RbK2OCl in #127
functional: DFT-PBEsol
theoretical energy gap: 0.93 eV

Ta2Mo3S10 in Cm, sheet, 1 layer
functional: HSE06+D3(BJ)
theoretical energy gap: 0.00 eV

HfTa4CN3 in #8
functional: DFT-PBEsol
theoretical energy gap: 0.00 eV

double perovskite Ca2CrSbO6 (010), 11.0 Å film
functional: DFT-HSE06
theoretical energy gap: 1.80 eV

Nb2RuAl3, (10-10) film, about 13 Å thick (on the ordered crystal's own axes), with Si for the outermost Al
functional: DFT-HSE06
theoretical energy gap: 0.00 eV

La2Zn6Ge3 in #189
functional: DFT-HSE06
theoretical energy gap: 0.00 eV

SmScO3 in Pnma
functional: DFT-HSE06
theoretical energy gap: 4.16 eV
experimental value: SmScO3 (Pnma): band gap = 5.55 eV (film, ellipsometry)

Nb2Co7 in #12
functional: HSE03
theoretical energy gap: 0.00 eV

Sc5GaN6 (010) in #12, 9.4 Å film
functional: DFT-HSE06
theoretical energy gap: 2.06 eV

WTi3C4 (100) in #139, 6.4 Å film
functional: HSE12s
theoretical energy gap: 0.00 eV

MnCo4 in I4/m, (110) surface, 3.9 Å film
functional: r2SCAN+rVV10
theoretical energy gap: 0.00 eV

MnPt4Pd3 in #139
functional: PBEsol+DMFT
theoretical energy gap: 0.00 eV

IrCu (100) in #12, 4.3 Å film
functional: DFT-r2SCAN
theoretical energy gap: 0.00 eV

Y4SeS2 in R-3m
functional: r2SCAN+D3(BJ)
theoretical energy gap: 0.00 eV

SnZn2Sb2 (100) in #108, 12.5 Å film
functional: DFT-r2SCAN
theoretical energy gap: 0.00 eV

Ti3Te in #223
functional: DFT-r2SCAN
theoretical energy gap: 0.00 eV

MgLaZnIn2 in #119
functional: HISS
theoretical energy gap: 0.00 eV

Y5Ir4Ni (110) in #123, 4.7 Å film
functional: HISS
theoretical energy gap: 0.00 eV

Pd2AsTe, (11-20) film, about 8 Å thick
functional: DFT-HSE06
theoretical energy gap: 0.00 eV

ZrTi2Nb6 (010) in #12, 9.2 Å film
functional: DFT-PBEsol
theoretical energy gap: 0.00 eV

ordered In0.5Ga0.5N, (100) film, about 8 Å thick ({11-20} on the underlying hexagonal axes), with Y for the outermost In
functional: HISS
theoretical energy gap: 2.55 eV

Y2PtAs2 in P63mc, (11-20) surface, 8.5 Å film
functional: DFT-HSE06
theoretical energy gap: 0.40 eV

YHf2Zr3N6 in C2/m, (100) surface, 6.9 Å film
functional: DFT-HSE06
theoretical energy gap: 0.00 eV

Pt4Sn (001) in #74, 14.7 Å film
functional: DFT-HSE06
theoretical energy gap: 0.00 eV